Computed values

When Ge (Fd-3m) is measured, the microindentation hardness is 7.644 GPa and the transverse speed of sound is 3.1 km/s (293 K). When Ge (cubic, Fd-3m) is measured, the Poisson's ratio is 0.278 and the longitudinal speed of sound is 5.295 km/s (0 K). When Ge (phase not stated) is measured, the Debye temperature is 374 K (low temperature limit). With PET-OMat-S (machine-learned potential), we obtain for 4H-Ge an elastic tensor component C44 of 35.58 GPa, a Poisson's ratio (Hill) of 0.198, a theoretical Vickers hardness (H_v, empirical model) of 6.207 GPa, a polycrystalline P-wave velocity of 4.656 km s⁻¹, a v_t (polycrystal) of 2.858 km s⁻¹ and a Debye temperature derived from elastic moduli of 325.7 K. Calculations on SrPtO3 [P63/mmc] with vdW-DF3-opt1 yield a computed minimum direct band gap of 1.901 eV. With r2SCAN+D3(BJ), we obtain for C7H6Bi2 [P21, monoclinic] a heat of formation of 0.20 eV/atom. With DFT (r2SCAN), we obtain for FH11Y4 [Cm, monoclinic] a mean atomic volume of 9.8 Å³ per atom. With DFT (r2SCAN), we obtain for Co5Fe7Pt2 [P4/mmm, tetragonal] a net magnetization of 2.16 Bohr magnetons per atom. With hybrid DFT (HSE06), we obtain for WRu6Ti5 [Cmmm] a density of electronic states g(E) within roughly 0.4 eV on either side of the Fermi level of 0.361 states/eV per atom. With DFT (r2SCAN), we obtain for Sr2Si3O8 [C2/m] a photon energy at which the absorption coefficient reaches 10 μm⁻¹ of 6.413 eV, an optical reflectivity at a wavelength of 589 nm of 7.951 %, a n at 589 nm of 1.786, an imaginary refractive index (589 nm) of 0.000, a n at 193 nm of 2.056 and an imaginary refractive index (193 nm) of 0.154. With DFT-PBEsol, we obtain for Al4As3Ga4Sb5 [P3m1, trigonal] (-1.5% (11-20) biaxial strain) an E_strain of 4.513 meV per atom and a mean in-plane stress (negative in compression) of -1.802 GPa. Calculations on Ni4Pt7 [P-1, triclinic] (-2% (010) biaxial strain) with DFT-PBEsol yield an a-axis length of 4.509 angstrom, a b of 4.754 angstrom, a c-axis lattice parameter of 6.928 angstrom, a ρ_calc of 18.18 g/cm^3, a mean nearest-neighbor separation of 2.580 angstrom and a minimum distance from Pt to its nearest neighbors of 2.565 angstrom. With hybrid DFT (HSE06), we obtain for Pb2CdZnSe4 [P3m1] a computed band gap of 1.54 eV. With r2SCAN+D3(BJ), we obtain for CsPbBr3 [P4/mbm] (-3% uniaxial strain along [001], other dimensions held) (remark: doubtful: the result may have an error that comes from the set-up or the analysis) an average electron effective mass of 0.26 mₑ. With optB86b-vdW, we obtain for AgInPdZn [F-43m, cubic] a mean atomic volume of 16.7 Å³ per atom. Calculations on AlF5Nb [Immm, orthorhombic] with mBEEF (remark: doubtful: a missing or small moment may come from starting with too little spin, or none) yield a density of electronic states g(E) within roughly 0.2 eV on either side of the Fermi level of 0.980 states/eV per atom. In the lab, HgNa4P2 (R-3m) shows a volume of 26.32 Å³/atom (diffraction). With PET-OMat-S+D3(BJ) (machine-learned potential), we obtain for HgNa4P2 [R-3m, rhombohedral] a mean atomic volume of 25.1 Å³ per atom. With PET-MAD-S 1.6 (machine-learned potential), we obtain for Cd2SSe3Sn [Cm, monoclinic] (+3.6% strain along [001], no Poisson relaxation) an E_strain of 6.450 meV per atom and a σ (uniaxial, tension positive) of 1.912 GPa. Calculations on CrGaIrRu [R3m, rhombohedral] with DFT-PBEsol yield a Hill-averaged shear modulus G_H of 132.3 GPa, a Hill-averaged Young's modulus of 339.3 GPa, an elastic tensor component C11 of 452.9 GPa, an elastic tensor component C12 of 176.9 GPa, an elastic tensor component C13 of 151.4 GPa and an elastic tensor component C33 of 474.1 GPa. Calculations on Ga2PtSiSr [I4mm, tetragonal] with PET-MAD-S 1.6 (machine-learned potential) yield a mean atomic volume of 19.9 Å³ per atom. With r2SCAN+D3(BJ), we obtain for Mo2S3Se3Ta [Cm, monoclinic] an a-axis length of 12.62 angstrom, a b of 3.301 angstrom, a c-axis lattice parameter of 9.795 angstrom, a ρ_calc of 6.657 g/cm^3, a mean nearest-neighbor separation of 2.461 angstrom and an angle between the a and c axes of the conventional cell of 120.4 degrees. With DFT-PBEsol, we obtain for LuRhH6 [R-3m] a computed band gap of 0.61 eV. With DFT (LDA), we obtain for AuBrGaI3 [P1, triclinic] a harmonic average of the effective mass of holes over crystal directions of 0.527 mₑ. Calculations on Cd6S2Se3Te [Pm, monoclinic] with PET-MAD-S 1.6 (machine-learned potential) yield a bulk modulus K of 49 GPa. In the lab, unstrained Zr0.5Ti0.5O2 (alloy, Pbcn) shows a band gap of 3.65 eV (diffuse reflectance at room temperature). With hybrid DFT (HSE06), we obtain for ordered Zr0.5Ti0.5O2 [P2/c, monoclinic] (-3% (010) biaxial strain) a computed band gap of 4.79 eV. Calculations on ReS6V2 [Cm, monoclinic] with vdW-DF3-opt2 yield a mean atomic volume of 16.7 Å³ per atom. Calculations on FeHfLiO6Sn [R3, rhombohedral] (keeping the LiFeHfTiO6 lattice) with HSEsol yield a computed band gap of 3.46 eV.